First-principles data

rubidium tetrachlorocuprate(II) (space group #64)
functional: r2SCAN+rVV10
volume: 28 Å³ per atom
measured: volume = 28.70 Å³/atom (diffraction)

ordered InTe0.5S2.5 (space group #1)
functional: r2SCAN+rVV10
volume: 28 Å³ per atom

Ba3MnSb2O9 (space group C2/c)
functional: r2SCAN+U
volume: 15 Å³ per atom

Ti2GeO6 (space group P42/mnm)
functional: r2SCAN
volume: 10 Å³ per atom

Zn2P2Se6 (space group R-3)
functional: r2SCAN+rVV10
volume: 23 Å³ per atom

HgCd2Te3 (mercury cadmium telluride) (space group #36)
functional: r2SCAN+rVV10
volume: 35 Å³ per atom

double perovskite barium dysprosium niobate
functional: r2SCAN
volume: 15 Å³ per atom

BiInSe3 (space group Cmc21)
functional: r2SCAN+rVV10
volume: 28 Å³ per atom

ThCF (space group #12)
functional: r2SCAN
volume: 16 Å³ per atom

Mg(OH)F (space group Pnma)
functional: r2SCAN
volume: 9 Å³ per atom
measured: volume = 9.10 Å³/atom (diffraction)

MgVO(AsO4) (space group P212121)
functional: r2SCAN
volume: 13 Å³ per atom

Bi4V2O11 (bismuth vanadium oxide) (space group #8)
functional: r2SCAN
volume: 15 Å³ per atom

Cu2GaBS4 (space group #82)
functional: r2SCAN
volume: 16 Å³ per atom

magnesium fluorotitanate (space group #225)
functional: r2SCAN
volume: 14 Å³ per atom

NaBiF6 (space group R-3)
functional: r2SCAN
volume: 16 Å³ per atom
measured: volume = 16.36 Å³/atom (diffraction)

bonattite (CuSO4·3H2O)
functional: r2SCAN
volume: 9 Å³ per atom
measured: volume = 8.83 Å³/atom (100 K, diffraction)